Simulation summary

In the lab, RbF (rock salt, Fm-3m) at ambient pressure shows a band gap of 10.3 eV (mostly low-temperature values). With GGA-PBE, we obtain for rock-salt RbF [Fm-3m, cubic] (under an applied pressure of 3 GPa) a computed band gap Eg of 5.86 eV.
With HSE, we obtain for B2AsBi [P-4m2, tetragonal] (cell parameters taken from B2AsSb) a computed band gap Eg of 0.88 eV.
Calculations on LaB6 [Pm-3m, cubic] with TPSS yield a computed band gap Eg of 0.00 eV.
When unstrained CaS (Fm-3m) is measured, the band gap is 4.41 eV. With DFT-LDA, we obtain for rock-salt CaS (+1.6% (111) biaxial strain, out-of-plane dimension fixed) a computed band gap Eg of 2.00 eV.
With HSE06@PBE, we obtain for HgZn2SeTe2 [I-4m2, tetragonal] a computed band gap Eg of 1.07 eV.
Experimentally, Ag (Fm-3m) at ambient pressure has a band gap of 0 eV (a metal, no gap). Calculations on Ag [Fm-3m] (at 9 GPa) with GGA-PBE yield a computed band gap Eg of 0.00 eV.
With HSE06@PBE, we obtain for GaBNP [P3m1, trigonal] (biaxial ε∥ = +1.5%, (0001) plane) a computed band gap Eg of 1.27 eV.
In the lab, NbB2 (AlB2 type, P6/mmm) at ambient pressure shows a band gap of 0 eV (a metal, no gap). With LAK, we obtain for hexagonal NbB2 (under an applied pressure of 6 GPa) a computed band gap Eg of 0.00 eV.
With GGA-PBEsol, we obtain for TiTa3Al2C2 [P3m1, trigonal] (cell parameters taken from TiW3Al2C2) a computed band gap Eg of 0.00 eV.
Experimentally, unstrained PbTe (Fm-3m) has a band gap of 0.31 eV (direct). Calculations on rock-salt PbTe [Fm-3m] (+0.5% biaxial strain in the (001) plane) with PBEsol0 yield a computed band gap Eg of 1.54 eV.
With r²SCAN, we obtain for Ru2RhPt [I4/mmm, tetragonal] a computed band gap Eg of 0.00 eV.
Calculations on rhombohedral NaN3 (uniaxial strain ε = +3% along [0001]) with HSE06@PBE yield a computed band gap Eg of 5.17 eV.